NaBrF in I4/mmm, tetragonal | DFT (LDA) | lattice constant a 3.407 angstrom | c lattice constant 18.37 angstrom | theoretical density 3.798 g/cm³ | average distance from each atom to its closest neighbor 2.250 angstrom | shortest center-to-vertex distance in the Br coordination polyhedron 2.341 angstrom | distance from Br to its farthest first-shell neighbor 2.419 angstrom
Al3Y3In2N8 in Pm, monoclinic | DFT-PBEsol | computed Eg^dir 1.351 eV
AlB3N4 in Imm2, orthorhombic, under an applied pressure of 1.5 GPa | GFN1-xTB (tight binding) (remark: doubtful: it relaxed to a cell whose proportions differ from the given one's by over 8%) | hole effective mass (harmonic mean over directions) 2.326 m0
ordered Ge1.5Si0.5C in P63/mmc, hexagonal | PET-OMAD-S (machine-learned potential) | formation energy 0.86 eV/atom
ZrHf2GeO8 in C222, orthorhombic | DFT-PBE | atomic volume 13.4 Å3/atom
ZrRuN2 in R-3m | DFT (LDA) (remark: doubtful: it includes the strain energy of another functional's geometry) | formation energy -1.12 eV/atom
ZrCu3Cs2F12 in R-3m, rhombohedral | DFT (LDA) | average DOS within approximately ±0.4 eV of the Fermi level 0.312 states/eV per atom | spin polarisation in the vicinity of the Fermi level -29.14 % | maximum site-projected spin moment 0.300 μ_B
CoIrNi2Si4 in Pm | SevenNet-l3i5 (machine-learned potential) | bulk modulus K 181 GPa
ZnSn5O6 in Pm, monoclinic | rSCAN | computed Eg^dir 1.911 eV
MnTiZr in Imma, orthorhombic | r2SCAN+rVV10 (remark: doubtful: it includes the strain energy of another functional's geometry) | formation energy 0.01 eV/atom
zinc monosulfide in P63mc, hexagonal, P63mc starting geometry | HSE06@PBE | computed Eg^dir 3.412 eV [experimental value: ZnS (sphalerite, F-43m): band gap 3.6 eV]
ordered AlP0.5As0.5 in Cm, monoclinic, -0.8% equibiaxial strain in (001) | DFT-PBE | hole effective mass (harmonic mean over directions) 0.298 m0 | E_strained − E_unstrained 1.547 meV/atom | average in-plane stress (tensile positive) -1.373 GPa
CdVLu in I4mm, tetragonal | DFT-PBEsol (remark: not the ground state) | formation energy 0.25 eV/atom
CaZn2P2 in P-3m1, -3% uniaxial strain along [0001] | DFT-PBEsol | atomic volume 18.2 Å3/atom [experimental value: unstrained CaZn2P2 (P-3m1): volume 19.31 Å³/atom (diffraction)]
SrMg2F6 in P-3m1 | DFT-PBEsol | effective mass of electrons 0.49 m0
ordered HfSn0.5Ge0.5O4 in Immm, orthorhombic, +2.4% uniaxial deformation along [100] | DFT-PBEsol | E_strained − E_unstrained 6.958 meV/atom | σ_uniaxial (tensile > 0) 8.044 GPa